DFT results

hexagonal gallium phosphide, +3% biaxial strain in the (0001) plane, other dimensions held | GGA-PBE (remark: doubtful) | static dielectric constant 14 [observed: unstrained GaP (F-43m): static permittivity 11.11]
Ag₃NbS₄ (space group P-43m, No. 215) | GGA-PBE | static dielectric constant 5
rock-salt CaTe (space group Fm-3m) | r²SCAN | static dielectric constant 12
nitratine (sodium nitrate), -1.2% biaxial strain in the (0001) plane | GGA-PBEsol | static dielectric constant 6 [observed: unstrained NaNO3 (R-3c): static permittivity 6.85 (powder, 292 K, radio-frequency dielectric measurement)]
wolframite-type magnesium tungstate, +1.6% biaxial strain in the (100) plane, other dimensions held | GGA-PBEsol | static dielectric constant 15 [observed: unstrained MgWO4 (P2/c): static permittivity 18 (298 K, eps22 component, 5-500 kHz)]
In2NbSbO8 (space group Cm) | r²SCAN | static dielectric constant 27
zinc-blende GaN (space group F-43m), at 2 GPa | GGA-PBEsol | static dielectric constant 10 [observed: GaN (zincblende, F-43m) at ambient pressure: static permittivity 9.4 (300 K)]
YScInN₃ (space group P3m1, No. 156) | GGA-PBEsol | static dielectric constant 46
LiOH (lithium hydroxide) (space group P4/nmm, No. 129) | DFT-LDA | static dielectric constant 10
ordered Cd₀.₅Zn₀.₅S (space group P3m1, No. 156), +1.5% biaxial strain in the (0001) plane | GGA-PBE (remark: doubtful) | static dielectric constant 10
HfZrS₂Se₂ (space group C2, No. 5) | GGA-PBEsol | static dielectric constant 8
ScAgBr4 (space group P2/m) | PBE+D3(BJ) | static dielectric constant 9